Calculated properties

## SnAl$_{2}$Ga$_{2}$Sb$_{2}$Se (space group Fmm2)
r2SCAN+rVV10 results
calculated density: 4.75 g cm⁻³
formation energy ΔE$_{cp}$ relative to the most competing phases: 80 meV per atom
cohesive energy: 3.41 eV/atom

## AlMn$_{3}$Nb$_{2}$ (space group P6$_{3}$/mmc), (11$\bar{2}$2) surface plane
r2SCAN meta-GGA results
surface energy σ: 2.27 J m-2

## Ti$_{3}$GeO$_{8}$ (space group C222)
r2SCAN+rVV10 results
formation enthalpy: -2.97 eV/atom

## AlCu$_{6}$Ge (space group Pmm2)
r2SCAN meta-GGA results
width of the photon-energy range with indefinite permittivity: 0.00 eV
CIE 1976 a,b chroma: 15
lightness in CIE L*a*b* colour space: 75
color coordinate a*: 12
CIELAB b*: -10
minimum plasma energy over polarizations: 6.61 eV

## BaSr2O3 (space group P-3m1)
r2SCAN meta-GGA results
r2SCAN phonon thermal conductivity in the a direction at 300 K from Boltzmann transport theory: 4.24 W/(m K)
component of the lattice thermal conductivity tensor along b at 300 K (DFT-r2SCAN, BTE): 4.24 W/(m K)
lattice contribution to the c-axis thermal conductivity at 300 K from Boltzmann transport theory at the r2SCAN level: 4.15 W/(m K)
cutoff MFP giving half of the total lattice thermal conductivity at 300 K by the BTE with the r2SCAN meta-GGA: 19.1 nm
κ$_{L}$ (avg., isotopically pure, 300 K, r2SCAN-BTE): 4.22 W/(m K)
r2SCAN BTE 4ph share of heat-carrying phonon scattering at T = 300 K: 10.5 %

## ZnMg$_{4}$Ca (space group Pmma)
DFT (PBEsol) results
calculated density: 2.38 g cm⁻³
formation energy ΔE$_{cp}$ relative to the most competing phases: 12 meV per atom
total DOS at the Fermi energy: 0.48 per eV per atom

## Cd$_{2}$CaSb$_{2}$ (space group P$\bar{3}$m1), temperature: 300
Boltzmann equation in r2SCAN results
lattice thermal conductivity (κ$_{xx}$ + κ$_{yy}$ + κ$_{zz}$)/3 at 300 K (r2SCAN, BTE): 1.94 W/(m K)
minimum over directions of the lattice thermal conductivity κ$_{l}$ at 300 K from r2SCAN Boltzmann transport: 1.55 W/(m K)
κ$_{L}$,max/κ$_{L}$,min at 300 K (r2SCAN, BTE): 1.38
average frequency-normalised phonon broadening at 300 K at the r2SCAN level: 4.0 %
wave-like tunneling fraction of the lattice thermal conductivity at 300 K from the Boltzmann transport equation with r2SCAN: 7.07 %
observed: thermal conductivity = 1.06 W/(m K) (295 K, less the electrons' part, measured total less a negligible Wiedemann-Franz part)

## V$_{2}$Ti$_{2}$C$_{3}$ (space group C2/c)
r2SCAN meta-GGA results
shear elastic modulus: 146 GPa
Young modulus: 356 GPa

## α-tungsten monoboride (space group I4$_{1}$/amd), wavelength: 633, thickness: 10
r2SCAN meta-GGA results
CIELAB b*: 0.0
CIE 1976 a,b chroma: 2
flat-surface absorptance averaged over the solar spectrum: 34 %
light transmittance τ$_{v}$ of a layer of thickness 10 nm under daylight illumination: 14 %
width of the photon-energy range with indefinite permittivity: 0.00 eV
polarization-dependent reflectance difference (633 nm): 4 points

## Be$_{4}$CdTe$_{5}$ (space group I$\bar{4}$m2)
r2SCAN meta-GGA results
net magnetic moment μ: 0.00 Bohr magnetons per atom

## Cu$_{2}$BaTe$_{2}$ (space group Pnma)
r2SCAN, harmonic results
lowest Γ-point optical phonon frequency (r2SCAN, negative if imaginary): 19 cm⁻¹
max. phonon frequency at q = 0 (r2SCAN, without NAC): 165 cm⁻¹
softest cell-doubling zone-boundary phonon in r2SCAN (imaginary frequencies given as negative): 17 cm⁻¹
r2SCAN most negative phonon frequency (0 if no imaginary modes): 0 cm⁻¹
upper limit of the r2SCAN phonon spectrum: 167 cm⁻¹
avg. phonon freq. (DFT, r2SCAN): 98 cm⁻¹

## CoP$_{2}$O$_{6}$ (cobalt(II) metaphosphate) (space group C2/c)
HSE06 hybrid DFT results
calculated bandgap energy: 4.91 eV

## Pd4Pt5 (space group I4/mmm)
r2SCAN+rVV10 results
remark: the magnetic order is undecided
net magnetic moment μ: 0.24 Bohr magnetons per atom

## Al$_{2}$Co$_{2}$Si (space group P$\bar{3}$m1)
r2SCAN meta-GGA results
width of the photon-energy range with indefinite permittivity: 0.00 eV
CIE 1976 a,b chroma: 11
lightness in CIE L*a*b* colour space: 70
color coordinate a*: -2
CIELAB b*: 10
minimum plasma energy over polarizations: 4.14 eV

## Ca5Bi6O8Cl12 (space group Immm)
HSE06 hybrid DFT results
formation enthalpy: -1.90 eV/atom

## ZrHf$_{3}$N$_{2}$ (space group C2/m)
r2SCAN with the coupling to phonons results
r2SCAN Sommerfeld coefficient: 16.08 mJ/(mol K²)

## TmS (thulium monosulphide) (space group Fm$\bar{3}$m)
r2SCAN meta-GGA results
bulk modulus K: 112 GPa

## BiAgP$_{2}$S$_{6}$ (space group P$\bar{1}$)
HSE06 hybrid DFT results
calculated bandgap energy: 1.91 eV
observed: band gap = 1.7 eV (powder, 295 K, diffuse reflectance)

## Pr4GaSe3 (space group Pm-3m)
r2SCAN meta-GGA results
remark: 4f moments left out
net magnetic moment μ: 0.00 Bohr magnetons per atom

## Sc$_{4}$Se$_{3}$S$_{2}$ (space group C2/m)
r2SCAN+rVV10 results
calculated density: 4.27 g cm⁻³
cohesive energy: 5.52 eV/atom
total DOS at the Fermi energy: 0.371 per eV per atom

## Sb$_{2}$TeSe$_{2}$ (space group R$\bar{3}$m)
perturbation theory (r2SCAN) results
high-frequency dielectric constant used as input to AMSET: 27.0

## Ga$_{2}$GeTe (space group I$\bar{4}$2d)
Boltzmann equation in r2SCAN+rVV10 results
wave-like tunneling fraction of the lattice thermal conductivity at 300 K from the Boltzmann transport equation with r2SCAN: 1.39 %
κ$_{L}$,max/κ$_{L}$,min at 300 K (r2SCAN, BTE): 1.16
minimum over directions of the lattice thermal conductivity κ$_{l}$ at 300 K from r2SCAN Boltzmann transport: 9.56 W/(m K)
mean relative phonon linewidth at 300 K (BTE, r2SCAN): 0.90 %
lattice thermal conductivity (κ$_{xx}$ + κ$_{yy}$ + κ$_{zz}$)/3 at 300 K (r2SCAN, BTE): 10.56 W/(m K)

## zinc-blende cadmium monosulfide
AMSET without the carriers' screening of phonons (r2SCAN's bands fitted to HSE06's, with spin-orbit coupling) results
hole mobility at 600 K (AMSET): 7 cm²/(V s)
p-type PF_max (AMSET, 600 K): 15.3 μW/(cm K²)
S (AMSET, p = 10¹⁹ cm⁻³, T = 600 K): 486 uV/K
peak p-type ZT at 600 K with an assumed lattice thermal conductivity: 0.55
μ$_{h}$ (AMSET, 600 K, second-best axis): 7 cm²/(V s)
hole POP scattering rate at 600 K (undoped crystal): 251.3 per ps

## ScYO$_{2}$ (space group R$\bar{3}$m), (10$\bar{1}$1) surface plane
r2SCAN meta-GGA results
surface energy σ: 1.28 J m-2

## Ba2PdSn6 (space group Amm2), (113) surface
r2SCAN meta-GGA results
surface energy σ: 0.52 J m-2

## Th$_{2}$AsTe (space group R$\bar{3}$m)
r2SCAN+rVV10 results
calculated density: 9.50 g cm⁻³
formation energy ΔE$_{cp}$ relative to the most competing phases: 3 meV per atom
cohesive energy: 6.00 eV/atom
total DOS at the Fermi energy: 0.77 per eV per atom

## PtZnF$_{6}$ (space group R$\bar{3}$)
r2SCAN meta-GGA results
shear elastic modulus: 27 GPa
Young modulus: 67 GPa

## full-Heusler InNi$_{2}$Sc
r2SCAN meta-GGA results
formation enthalpy: -0.46 eV/atom

## Sn$_{2}$MgAs$_{2}$ (space group Cmc2$_{1}$)
r2SCAN+rVV10 results
shear elastic modulus: 20 GPa
Young modulus: 51 GPa

## Al$_{3}$FeSc$_{4}$ (space group P4/mmm), (104) surface plane
r2SCAN meta-GGA results
surface energy σ: 1.43 J m-2

## FeSrTeO$_{6}$ (space group C2)
r2SCAN meta-GGA results
remark: with a line 84% as strong at 243 cm⁻¹
wavenumber of the most intense infrared absorption band: 515 cm⁻¹

## GaZnLiSe$_{3}$ (space group Cm)
HSE06 hybrid DFT results
calculated bandgap energy: 2.48 eV